DFT results

Formula  Symmetry  Method  Volume [Å^3/atom]  experiment
Sc2Mn3Ge  Ama2  r²SCAN  16.8  -
VNi2Rh6  C2/m  r²SCAN  13.0  -
Fr2RbV3F12  R-3  r2SCAN+U  17.5  -
Tl2PbNp3O12  R-3m  r²SCAN  17.1  -
MgPtTe  F-43m  r²SCAN  21.4  -
GaMn4Zr5  #47  r²SCAN  18.8  -
ordered Sr3Sb1.5As0.5  #14  r2SCAN+rVV10  39.3  -
Cs2Mn3Se4  #72  r2SCAN+rVV10  28.9  -
KCm2F8  #12  r²SCAN  14.9  -
N2O4  P21/c  r2SCAN+rVV10  12.2  volume = 13.54 Å³/atom (228 K, diffraction)
Na4Rh3S8Tc  #166  r²SCAN  17.8  -
C6Cs2FeKN6  #14  r²SCAN  21.7  volume = 20.92 Å³/atom (diffraction)
Mn3O8P2  #14  r2SCAN+U  13.5  volume = 12.00 Å³/atom (diffraction)
Cu3CdCl8  C2/m  r2SCAN+U+rVV10  21.9  -
Au5PdZr6  #12  r²SCAN  19.5  -
ordered Ge0.4375Si0.5625  #6  r²SCAN  21.2  -
FeO4V  #63  r2SCAN+U  11.9  volume = 11.86 Å³/atom (diffraction)
TiCoGe  P-62m  r²SCAN  13.5  -
Mo2NPtW  #123  r²SCAN  13.6  -
Mg3P4Ru5  #6  r²SCAN  14.1  -
Co3SnZr2  #194  r²SCAN  16.1  -
AcCrPuO6  P-31c  r2SCAN+U  14.9  -
Sr3Cr2HfO9  C2  r2SCAN+U  12.0  -
AlIr2W  #123  r²SCAN  14.1  -
Mn2MoP4W  #187  r²SCAN  13.9  -
Mg6PtZn5  #10  r²SCAN  16.9  -
AlGe2Y2  #127  r²SCAN  21.1  -
BaFeO3  #63  r2SCAN+U  13.5  BaFeO3 (R3m): volume = 13.08 Å³/atom (293 K, diffraction)
CaMg2O7Ti2  #44  r²SCAN  11.0  -
Ba3CrN3  #63  r²SCAN  21.0  -
BaPd5Ge3  Cmcm  r²SCAN  18.8  -
Mo5Nb3  #44  r²SCAN  16.4  -